DFT results

Formula & Symmetry & Case & Method & Average volume per atom [Å³/atom] & experimental value \\
\hline
orthorhombic VMnO$_4$ & Cmmm, no. 65 & - & PET-OMat-S (machine-learned potential) & 10.0 & - \\
cubic Co$_5$CuS$_8$ & F$\bar{4}$3m, no. 216 & - & PET-OMat-S (machine-learned potential) & 14.8 & - \\
rhombohedral ordered InP$_{0.5}$As$_{0.25}$Sb$_{0.25}$ & R3m, no. 160 & - & PET-MAD-S 1.6 (machine-learned potential) & 28.5 & - \\
rhombohedral SnFe$_2$PbO$_6$ & R3, no. 146 & -2.4% axial strain in the [0001] direction & PET-OMat-S (machine-learned potential) & 12.4 & - \\
tetragonal Nb$_2$CN & P4/mmm, no. 123 & - & LAK & 11.2 & - \\
orthorhombic VNbTi$_2$Si$_4$ & Pmm2, no. 25 & - & DFT (PBE) & 14.6 & - \\
rhombohedral Rb$_2$SeCl$_3$I$_3$ & R3m, no. 160 & pressurized to 4 GPa & DFT (PBEsol) & 28.9 & - \\
hexagonal ordered W$_{0.5}$Mo$_{0.5}$N & P6$_3$/mmc, no. 194 & - & DFT (PBE) & 10.2 & - \\
rhombohedral ordered Na$_{0.5}$Li$_{0.5}$BiO$_3$ & R3, no. 146 & - & DFT (PBEsol) & 12.6 & - \\
w-BN & P63mc & - & vdW-DF-cx & 5.9 & BN (F-43m): volume 5.91 Å³/atom (diffraction) \\
CoIr & P4/mmm & - & DFT (PBE) & 12.6 & - \\
SiSn & P-3m1 & - & DFT (PBEsol) & 26.4 & - \\
rhombohedral AlTiBi$_2$O$_6$ & R3, no. 146 & - & MACE-MPA-0 (machine-learned potential) & 12.1 & - \\
trigonal ordered Ge$_{0.25}$Si$_{0.75}$ & P3m1, no. 156 & pressurized to 1.5 GPa & r2SCAN meta-GGA & 20.4 & - \\
rhombohedral AlScMgO$_4$ & R3m, no. 160 & - & DFT (PBE) & 11.1 & - \\
cubic dititanium carbide & - & -0.5% isotropic strain within the (001) plane & DFT (PBEsol) & 13.0 & - \\
Mg2PbZnTe4 & R3m & - & DFT (PBE) & 36.2 & - \\
rutile germania & - & - & rev-vdW-DF2 & 9.8 & volume 9.26 Å³/atom (diffraction) \\
monoclinic hafnia & - & - & DFT (PBE) & 11.8 & volume 11.53 Å³/atom (diffraction) \\
tetragonal ordered In$_{0.4}$Ga$_{0.6}$As & I$\bar{4}$m2, no. 119 & - & MACE-MPA-0 (machine-learned potential) & 26.1 & - \\
tetragonal ZnCa$_2$O$_2$Cl$_2$ & I4/mmm, no. 139 & pressurized to 15 GPa & DFT (PBEsol) & 13.9 & - \\
rhombohedral Ni$_3$MgO$_4$ & R$\bar{3}$m, no. 166 & - & MACE-MPA-0 (machine-learned potential) & 9.6 & - \\
CuInGeSe4 & I-4 & -1% biaxial strain in the (001) plane & PBE+D3(BJ) & 25.0 & - \\
Ta3Mo3N4 & P4mm & - & MACE-MPA-0 (machine-learned potential) & 11.8 & - \\